InGaZnO$_4$ [R3m, no. 160], under uniaxial strain of -2% in the [0001] direction | HSE06 | computed direct band gap 3.093 eV [measured: unstrained InGaZnO4 (R-3m): band gap 3.5 eV (single crystal)]
TaNi$_2$Al [Fm$\bar{3}$m, no. 225] | BLYP | volume 13.9 A^3/atom
CaTl$_2$Te$_4$ [Cccm, no. 66] | PET-OMAD-S (machine-learned potential) | bulk modulus 28 GPa
HfZn5 [Cmmm] | HSE12s | computed band-gap energy 0.00 eV
Sc$_3$Y$_2$N$_5$ [Immm, no. 71] | PET-OMAD-S (machine-learned potential) | Hill-averaged shear modulus G$_H$ 139.6 GPa | Young's modulus (Voigt–Reuss–Hill average) 333.0 GPa | isotropic Poisson ratio (VRH) 0.193 | longitudinal wave velocity of the polycrystalline aggregate 8.464 km s⁻¹ | polycrystalline shear wave velocity 5.223 km s⁻¹ | elastic Debye temperature θ$_D$ 740.7 K
W2GeSi3 [Cm] | r2SCAN | resistivity ρ at 300 K 12.4 micro-ohm cm
InGa$_2$P$_2$Bi [Cm, no. 8] | HISS | computed band-gap energy 0.60 eV
MgBi2O6 [P42/mnm], +1% biaxial strain in the (001) plane | HSE06 | computed band-gap energy 1.18 eV [measured: unstrained MgBi2O6 (P42/mnm): optical gap 1.61 eV (diffuse reflectance)]
ceria (CeO$_2$), ε$_{biax}$ = +0.5% in the (111) plane | PET-OMat-S+D3(BJ) (machine-learned potential) | volume 13.4 A^3/atom [measured: unstrained CeO2 (Fm-3m): volume 13.18 Å³/atom (298 K, diffraction)]
Zr$_4$GaN$_3$ [Pm$\bar{3}$m, no. 221] | r2SCAN (remark: without LO-TO splitting) | highest-frequency Γ mode without LO–TO splitting 413 1/cm
Mg$_2$Zn$_2$SSe$_3$ [P3m1, no. 156], under uniaxial strain of -1% in the [11$\bar{2}$0] direction | PBEsol | lowest zone-center optical phonon frequency (negative if imaginary) 35.82 1/cm | relative permittivity ε$_r$ (electronic contribution, averaged over directions) 5.770 | n$_{avg}$ (long-wavelength limit, mean over directions) 2.402
Sc3Se2SF3 [R32] | r2SCAN | directionally averaged hole effective mass (harmonic mean) 0.518 m0
LiAlSnS$_4$ [I$\bar{4}$, no. 82] | SevenNet-l3i5 (machine-learned potential) (remark: without LO-TO splitting) | highest-frequency Γ mode without LO–TO splitting 426 1/cm
BaRhAl$_4$Si$_2$ [P4/mmm, no. 123] | PBEsol | resistivity ρ at 300 K 25.4 micro-ohm cm
Hf$_2$Sb [Fmmm, no. 69] | HSE06 | volume 21.9 A^3/atom
In$_4$NP$_3$ [Amm2, no. 38] | HSE06 | volume 22.9 A^3/atom
BaSrAuGe [R3m] | PBEsol | resistivity ρ at 300 K 129.8 micro-ohm cm
TaMoS$_3$Te [P3m1, no. 156] | rev-vdW-DF2 (remark: without LO-TO splitting) | highest-frequency Γ mode without LO–TO splitting 388 1/cm
TaTiMo2P4 [Pmm2] | LDA | density of states N(E) averaged over approximately E$_F$ ± 0.2 eV 0.337 states/eV per atom
LuIr$_2$Al$_3$ [P6/mmm, no. 191] | LAK | formation energy -0.93 eV atom⁻¹
BaPb$_2$V$_6$O$_{18}$ [C2, no. 5], +3% shear, axes [001] and [010] | PBEsol | strain energy E$_s$ 0.796 meV/atom | shear stress 0.573 GPa
PtAlO$_4$ [Cmmm, no. 65] | PBEsol | formation energy -1.57 eV atom⁻¹
BaLaZn$_2$Sn$_2$ [P$\bar{3}$m1, no. 164] | PBEsol (remark: doubtful) | intraband plasma energy for polarisation parallel to the c axis 0.772 eV | c-axis resistivity–mean free path product 288.0 10⁻¹⁶ Ω m²
CaPbF$_6$ [Fm$\bar{3}$m, no. 225], at 8 GPa | HSE06 | computed band-gap energy 6.55 eV
TlGaAlP3 [P3m1] | PBEsol on HSE06 bands + spin-orbit coupling | isotropic average of the electron mobility at room temperature 2149 cm²/(V s) | in-plane (basal) electron mobility at room temperature 2284 cm²/(V s) | electron mobility (∥ c, 300 K) 1878 cm²/(V s) | isotropically averaged hole mobility (T = 300 K) 159.4 cm²/(V s) | basal-plane hole mobility at room temperature 224.6 cm²/(V s) | mobility of holes in the c direction at room temperature 28.98 cm²/(V s)
Nb$_4$Rh$_4$SbAs$_3$ [P$\bar{4}$3m, no. 215] | MACE-MPA-0 (machine-learned potential) | volume 18.7 A^3/atom
Ta$_2$Nb$_2$MoP$_5$ [P$\bar{6}$m2, no. 187] | AM05 | density of states N(E) averaged over approximately E$_F$ ± 0.2 eV 0.274 states/eV per atom
CsSbTeO6 [P312] | PBEsol | volume 18.1 A^3/atom
Co$_4$Mn$_3$NiB$_4$ [Amm2, no. 38] | r2SCAN (remark: doubtful) | density of states N(E) averaged over approximately E$_F$ ± 0.4 eV 0.419 states/eV per atom | electron spin polarization in an energy window around E$_F$ 6.49 % | highest Γ-point phonon frequency of the simulation cell 575.0 1/cm | largest atomic spin magnetic moment 3.034 μB | mixing enthalpy with respect to Fmmm CoNiB and Fmmm CoMnB -48.43 meV/atom
Cd$_4$PbS$_5$ [R3m, no. 160] | PBEsol | directionally averaged hole effective mass (harmonic mean) 1.032 m0
Ti$_2$WIn [P4/mmm, no. 123], under uniaxial strain of +1% in the [110] direction | PET-OMat-S (machine-learned potential) | lowest zone-center optical phonon frequency (negative if imaginary) 113.1 1/cm
CaIrRuGe$_2$ [I$\bar{4}$m2, no. 119] | HISS+SOC | volume 17.7 A^3/atom